Nb3Ag (space group P4/nmm) was studied in HSE06 hybrid DFT (remark: without LO-TO splitting), where its highest optical phonon frequency at Γ equals 237 cm⁻¹.

Within DFT (PBEsol), magnesium iron hydride (space group No. 225) (remark: without LO-TO splitting) is found to have a highest optical phonon frequency at Γ of 1924 cm⁻¹. In the lab, it shows a highest zone-centre phonon of 1873 cm⁻¹ (Raman and inelastic neutron scattering).

Ni2 Ti1 (space group No. 227) was studied in MACE-MPA-0 (machine-learned potential) (remark: without LO-TO splitting), where its highest optical phonon frequency at Γ equals 388 cm⁻¹.

TiCo3Al2 (space group P4/mmm) was studied in MACE-MPA-0 (machine-learned potential) (remark: without LO-TO splitting), where its highest optical phonon frequency at Γ equals 365 cm⁻¹.

Within GAM, B6PBi3Sb2 (space group P3m1) (remark: without LO-TO splitting) is found to have a highest optical phonon frequency at Γ of 751 cm⁻¹.

Within SevenNet-0 (machine-learned potential), Cu1 Er1 O3 (space group No. 167) (remark: not the ground state; without LO-TO splitting) is found to have a highest optical phonon frequency at Γ of 563 cm⁻¹.

Within DFT (PBEsol), GeCO4 (space group I-4) (remark: without LO-TO splitting) is found to have a highest optical phonon frequency at Γ of 991 cm⁻¹.

Within MACE-MPA-0 (machine-learned potential), Ba1 Hf1 O6 Sc2 (space group No. 123) (remark: without LO-TO splitting) is found to have a highest optical phonon frequency at Γ of 848 cm⁻¹.

cubic Laves phase ZrMo<sub>2</sub> was studied in DFT-LDA (remark: without LO-TO splitting), where its highest optical phonon frequency at Γ equals 348 cm⁻¹.

S2 Te1 Y2 (space group No. 139) was studied in MACE-MPA-0 (machine-learned potential) (remark: without LO-TO splitting), where its highest optical phonon frequency at Γ equals 312 cm⁻¹.

Within PET-OMat-S (machine-learned potential), Co1 Ge2 Ni2 Pd1 (space group No. 187) (remark: without LO-TO splitting) is found to have a highest optical phonon frequency at Γ of 278 cm⁻¹.

Within DFT (PBEsol), SrNiSO6 (space group P312) (remark: without LO-TO splitting) is found to have a highest optical phonon frequency at Γ of 756 cm⁻¹.

Within r²SCAN+rVV10, tin sesquiselenide (space group No. 166) (remark: without LO-TO splitting) is found to have a highest optical phonon frequency at Γ of 245 cm⁻¹.

Within MACE-MPA-0 (machine-learned potential), Cu9Zn2Ge (space group P4/mmm) (remark: without LO-TO splitting) is found to have a highest optical phonon frequency at Γ of 215 cm⁻¹.

Mg1 O1 Zr3 (space group No. 63) was studied in DFT (PBEsol) (remark: without LO-TO splitting), where its highest optical phonon frequency at Γ equals 495 cm⁻¹.

Pb1 S2 Se2 Zn3 (space group No. 35) was studied in MACE-MPA-0 (machine-learned potential) (remark: without LO-TO splitting), where its highest optical phonon frequency at Γ equals 275 cm⁻¹.